hexagonal N (P63/mmc, No. 194) (at 1 GPa) was studied in LAK, where its calculated bandgap energy equals 7.21 eV. In experiments on N2 (Pa-3), the optical gap is 8.5 eV (film, 6 K, VUV absorption).
Within OFR2, LiMgLaPd2 (I-4m2) (+0.8% uniaxial strain along [100]) is found to have a calculated bandgap energy of 0.00 eV.